Calculated properties

Calculations on HfTiV4H8 in I-4 with LDA yield a computed energy band gap of 0.00 eV. With RPBE, we obtain for Al₃InN₂As₂ in P3m1 a computed energy band gap of 0.00 eV. In experiments on FeBr2 (P-3m1), the saturation moment per atom is 1.416 μB (in a saturating field, 4.2 K, magnetization above the metamagnetic transition at 3.15 T). With rev-vdW-DF2, we obtain for CdI2-type FeBr₂ a net spin moment of 1.33 μB per atom. Calculations on Zn3CdSe2STe in Pmm2 with PET-MAD-S 1.6 (machine-learned potential) yield a S-wave velocity of the polycrystalline material of 2.175 km/s and a θ_D from elastic constants of 248.5 K. Calculations on PVO₄ in I4̄ with PBE yield a net spin moment of 0.33 μB per atom. Calculations on a neutral Si self-interstitial (Siᵢ) in ordered Ge₀.₅Si₄.₅C₂ in Cm (42-atom supercell) with GFN1-xTB (tight binding) yield an average DOS within approximately ±0.4 eV of the Fermi level of 0.159 states/eV per atom. With PBE, we obtain for a Si atom occupying an Al lattice site (Si_Al) in TlAlF₄ in I4/mcm (1/4 substitution) (remark: doubtful) a total magnetization of the cell of 0.112 μB and a largest local spin magnetic moment μ_spin of 0.008 μB. Calculations on a neutral vacant N site (Va_N) in w-BN (48-atom supercell) with optB86b-vdW yield a total magnetization of the cell of 1 μB and a largest local spin magnetic moment μ_spin of 0.354 μB. Experimentally, C (diamond, Fd-3m) has a hole mass of 1.1 m_e (single crystal, effective mass from Hall data, natural p-type, Hall measurements). Calculations on bct C in I4/mmm with r2SCAN yield a hole eff. mass (directional harmonic avg.) of 0.468 mₑ and a largest normal-mode wavenumber at the simulation cell's Brillouin-zone center of 1341 cm^-1. As measured, CoB (Pnma) has a volume of 7.86 Å³/atom (diffraction). Calculations on CoB in Pnma with MACE-MPA-0 (machine-learned potential) yield a cell volume per atom of 7.8 Å3/atom. Calculations on the (100) surface of YSc2In3N6 in C2/m (4.9 Å film) with PBEsol yield a work function φ of 4.23 eV. Calculations on Be₃HgS₂Se₂ in R3m with PBEsol yield a cell volume per atom of 18.0 Å3/atom. Experiment gives CdTe (F-43m) an ionisation energy of 5.8 eV. With LDA, we obtain for the (10-10) surface of wurtzite CdTe in P63mc (15.9 Å film) an IP of 5.43 eV. Calculations on orthorhombic ZnSiN2 in Pna21 with r2SCAN (remark: doubtful: it includes the strain energy of another functional's geometry) yield a formation enthalpy of -0.93 eV per atom. Calculations on ZrTi₃S₄O₄ in Cm with SevenNet-0+D3(BJ) (machine-learned potential) yield a θ_D from elastic constants of 273.2 K. Calculations on a Se atom occupying a Br lattice site (Se_Br) (site 2 of 2) in CsBrF₄ in C2/m (1/4 substitution) with LAK yield a computed energy gap between occupied and unoccupied states of 2.175 eV. Calculations on the (112̄0) facet of ordered Ga₀.₂Al₀.₈Sb in R3m (t_film = 8.7 Å) with HSE06 yield an IP of 5.20 eV. Calculations on the (100) facet of TiSe in Pnma (t_film = 9.6 Å) with PBEsol yield an average DOS within approximately ±0.2 eV of the Fermi level of 0.791 states/eV per atom. Calculations on the (112̄0) facet of MgHg₂S₃ in P3m1 (t_film = 8.2 Å) with PBEsol yield an IP of 5.87 eV. Calculations on the (110) facet of D03 Fe₃Co (t_film = 8.0 Å) with PBE yield a computed energy band gap of 0.00 eV. With PBEsol+D3(BJ), we obtain for H3OF in Pnma (remark: doubtful: it includes the strain energy of another functional's geometry) a formation enthalpy of -1.44 eV per atom. With PBE, we obtain for the (010) facet of Na₂PtO₂ in Immm (t_film = 4.6 Å) an IP of 2.56 eV. Calculations on ordered Zr₀.₅Ti₀.₅N in P4/mmm with LDA yield an average DOS within approximately ±0.4 eV of the Fermi level of 0.400 states/eV per atom. Calculations on a neutral O interstitial (Oᵢ) in InGa₂Al₃N₆ in Cm (36-atom supercell) with PBEsol yield a maximum displacement of a host atom from its unrelaxed position of 0.665 Å. With PBE+D3(BJ), we obtain for the (11-20) surface of Al2PAs in P3m1 (11.9 Å film) an IP of 5.48 eV. Calculations on a sheet of Bi2BrI5 in Cm (2 layers) with PBE+D3(BJ) yield a mean nearest-neighbour (NN) spacing of 3.022 Å, a thickness d from the bottommost to the topmost atom of 10.60 Å and an average interlayer spacing of 6.899 Å. Calculations on TaSiC₂ in P3m1 with vdW-DF-cx (remark: doubtful) yield an average DOS within approximately ±0.4 eV of the Fermi level of 0.404 states/eV per atom. Calculations on CsKMnH6 in F-43m with PBEsol yield a net spin moment of 0.33 μB per atom. Experimentally, Ir (Fm-3m) has a work function of 5.67 eV (one particular crystal face). Calculations on the (101̄0) facet of hexagonal close-packed Ir (t_film = 7.1 Å) with PBEsol yield a work function φ of 5.48 eV. Calculations on MgCuZn2O4 in Pm with LDA yield a cell volume per atom of 11.3 Å3/atom. With PBE, we obtain for the (001) facet of rock salt ZnO in Fm3̄m (t_film = 6.5 Å) a mean nearest-neighbour (NN) spacing of 2.151 Å, a geometric slab thickness excluding atomic radii of 4.355 Å and a separation of the closest pair of atoms of 2.133 Å. With PBE+D4, we obtain for the (010) facet of CdHg₂ZnS₄ in Cm (t_film = 4.1 Å) an IP of 5.88 eV.